Computed values

Ga2S2Se [Cc, No. 9], ε_biax = -3% in the (001) plane by LDA => strain energy Es 12.47 meV/atom, average in-plane stress (σxx + σyy)/2 (tensile > 0) -3.272 GPa
zincblende Sn0.5Ge0.5 by LDA => D(E) averaged from about 0.4 eV below to about 0.4 eV above EF 0.068 states/eV per atom, highest zone-center phonon frequency of the computed cell 233.0 cm⁻¹
NbRb3Se4 [I-43m, No. 217] by GGA-PBEsol => wavenumber of the lowest-lying optical phonon at the Brillouin zone centre (negative if imaginary) 37.97 cm⁻¹, ε∞ (isotropic average) 4.387, mean long-wavelength refractive index 2.095, optical anisotropy Δn (ne − no) 0.000
TaLaBa2O6 [C2/m, No. 12] by r²SCAN => wavenumber of the lowest-lying optical phonon at the Brillouin zone centre (negative if imaginary) 62.22 cm⁻¹, ε∞ (isotropic average) 4.312, mean long-wavelength refractive index 2.077
B2AsSb [P-4m2, No. 115] by GW (G0W0 from HSE06) => theoretical min. direct gap 1.593 eV
ZnSi [Pnma], on the lattice of MgSi by GGA-PBEsol => D(E) averaged from about 0.4 eV below to about 0.4 eV above EF 0.300 states/eV per atom
ordered Cs0.6Li0.4I [Imm2, No. 44] by PET-OMAD-S (machine-learned potential) => wavenumber of the lowest-lying optical phonon at the Brillouin zone centre (negative if imaginary) 26.91 cm⁻¹
1T-titanium(IV) telluride [P-3m1, No. 164], +1.5% uniaxial deformation along [1-100] by SCAN+rVV10 => D(E) averaged from about 0.2 eV below to about 0.2 eV above EF 0.435 states/eV per atom, average vF 3.993 10⁵ m/s, strain energy Es 0.932 meV/atom, applied uniaxial stress (σ > 0 for tension) 1.047 GPa
Au2BaSiTe3Se [P1, No. 1], -0.8% uniaxial deformation along [100] by HSE => theoretical bandgap energy 1.37 eV
MnRu3Ga2 [P-3m1], on the lattice of MnNi3Ga2 by LDA => D(E) averaged from about 0.2 eV below to about 0.2 eV above EF 0.506 states/eV per atom, degree of spin polarisation around EF 12.56 %, highest spin magnetic moment among all atomic sites 2.194 μ_B
RuNb2Ta [F-43m, No. 216] by GGA-PBEsol (remark: without LO-TO splitting) => highest-frequency Γ mode without LO–TO splitting 235 cm⁻¹
Zr2Te3SeCl4 [Cm, No. 8], shear strain of +1.5% between the [100] and [010] directions by HSE (remark: without LO-TO splitting) => highest-frequency Γ mode without LO–TO splitting 287 cm⁻¹
rocksalt titanium mononitride [Fm-3m, No. 225] by HSE => average volume per atom 9.3 Å^3/atom; vs expt.: volume = 9.51 Å³/atom (diffraction)
MoBi2O6 [I-42m, No. 121] by r²SCAN => formation energy from the elements -1.63 eV per atom
WSeTe [C2/m, No. 12] by r²SCAN+D3(BJ) => wavenumber of the lowest-lying optical phonon at the Brillouin zone centre (negative if imaginary) 103.9 cm⁻¹
Cu2SnTe3 [Imm2], -1.6% biaxial strain in the (001) plane by PET-MAD-S 1.6 (machine-learned potential) (remark: without LO-TO splitting) => highest-frequency Γ mode without LO–TO splitting 190 cm⁻¹
ordered InTe0.5S0.5 [Pmn21, No. 31], +1% uniaxial deformation along [001] by B3LYP => theoretical bandgap energy 2.02 eV
PtYLaGe [Amm2, No. 38] by GGA-PBEsol => formation energy from the elements -1.00 eV per atom
rocksalt cadmium(II) sulfide [Fm-3m, No. 225], ε_biax = +1% in the (110) plane by HSE => theoretical min. direct gap 2.627 eV, strain energy Es 1.730 meV/atom, average in-plane stress (σxx + σyy)/2 (tensile > 0) 1.356 GPa; vs expt.: unstrained CdS (hexagonal, P63mc): band gap = 2.42 eV
RhFe2Cr [I4/mmm, No. 139] by LDA (remark: doubtful) => D(E) averaged from about 0.2 eV below to about 0.2 eV above EF 1.353 states/eV per atom, average vF 2.584 10⁵ m/s, degree of spin polarisation around EF -8.24 %, highest spin magnetic moment among all atomic sites 1.276 μ_B
Ta2O5 [Pmmn], at 10 GPa by HSE => distance from tantalum to the furthest atom in its first coordination sphere 2.169 Å, volumetric change -3.914 %
ordered Cd0.25Zn0.75S0.75Te0.25 [P3m1, No. 156], +1.5% strain along [1-100], no Poisson relaxation by PET-MAD-S 1.6 (machine-learned potential) (remark: without LO-TO splitting) => highest-frequency Γ mode without LO–TO splitting 327 cm⁻¹
CdHg2Zn3S6 [Pmm2] by PET-OMat-S+D3(BJ) (machine-learned potential) => arithmetic mean of the Voigt and Reuss shear moduli 22.11 GPa, E_VRH 59.62 GPa, VRH Poisson's ratio 0.348, aggregate compressional wave velocity VP 4.126 km s⁻¹, transverse sound velocity vt of the polycrystalline aggregate 1.991 km s⁻¹, Debye temperature from elastic constants 236.4 K
ZnZr2N [R-3m, No. 166] by r²SCAN+D3(BJ)-ATM => average volume per atom 15.9 Å^3/atom